Calculated properties

Within r²SCAN, Cs2F6NaZn in Fm-3m ((111) biaxial strain, ε∥ = +1%, ε⊥ = 0) is found to have an energy relative to the unstrained structure of 1.016 meV per atom and a direction-averaged in-plane stress σip (positive for tension) of 0.949 GPa.
Within vdW-DF-cx, CdSe in R-3m is found to have a calculated band gap of 0.81 eV. Experiment gives CdSe (P63mc) a band gap of 1.74 eV (300 K).
Fe4IrGa5 in P4/mmm was studied in DFT-LDA, where its density of states within about 0.2 eV of the Fermi energy equals 0.889 states/eV per atom, its DOS spin polarization near EF equals -58.93 % and its maximum site-projected spin moment equals 0.694 μB.
Within r²SCAN, As4N6O in Pnnm (at the lattice parameters of P4N6O) is found to have a CBM effective mass of 0.61 m_e.
Within GGA-PBEsol, Ba2In in P-62m is found to have a calculated band gap of 0.00 eV.
Within GGA-PBEsol, CdIn2O6Si in R3 (remark: doubtful) is found to have a mh* (harmonic average over directions) of 2.500 m_e.
AlLa3MnS7 in P6_3 (ferromagnetic (0001) planes stacked antiferromagnetically) was studied in GGA-PBEsol, where its net spin moment equals 0.00 μB per atom.
Within GGA-PBEsol, CHf2Mn2Si2 in I4/mmm (ferromagnetic (001) planes stacked antiferromagnetically) is found to have a net spin moment of 0.00 μB per atom.
Within PET-OMat-S (machine-learned potential), AsGaPt5 in P4/mmm is found to have an elastic tensor component C44 of 62.94 GPa, an isotropic Poisson ratio (VRH) of 0.354, a polycrystalline longitudinal elastic wave velocity vl of 4.072 km/s, a speed of sound (shear waves, polycrystal) of 1.934 km/s and an elastic Debye temperature θD of 256.3 K.
cubic O3SrV was studied in rMS-RPBEl, where its density of states within about 0.2 eV of the Fermi energy equals 0.299 states/eV per atom, its DOS spin polarization near EF equals 96.44 % and its maximum site-projected spin moment equals 1.037 μB.
Within PET-OMat-S (machine-learned potential), Co3Cu3Sn2 in Amm2 is found to have a G_Hill of 53.02 GPa, an E_VRH of 140.2 GPa, an isotropic Poisson ratio (VRH) of 0.322, a polycrystalline longitudinal elastic wave velocity vl of 4.668 km/s, a speed of sound (shear waves, polycrystal) of 2.392 km/s and an elastic Debye temperature θD of 334.6 K.
Within r²SCAN, P8Si3Sn3 in Pm is found to have a R at 589 nm of 39.35 %, an optical constant n at 589 nm of 4.106, a k at 589 nm of 1.005, an optical constant n at 193 nm of 1.524 and a k at 193 nm of 2.470.
Within r²SCAN, La4Li3Rh in Pmm2 is found to have an elastic Debye temperature θD of 132.2 K.
IrMo in Pnma (-2% [001] uniaxial strain) was studied in r²SCAN, where its volume per atom equals 14.7 Å³/atom. Experimentally, unstrained IrMo (Pmma) has a volume of 14.64 Å³/atom (diffraction).
Within SevenNet-0 (machine-learned potential), Ni2RhZr5 in P-4m2 is found to have a volume per atom of 18.2 Å³/atom.
Within vdW-DF2, Co5Mn2Pt in P4mm is found to have a density of states within about 0.2 eV of the Fermi energy of 1.141 states/eV per atom, a DOS spin polarization near EF of -53.95 % and a maximum site-projected spin moment of 3.433 μB.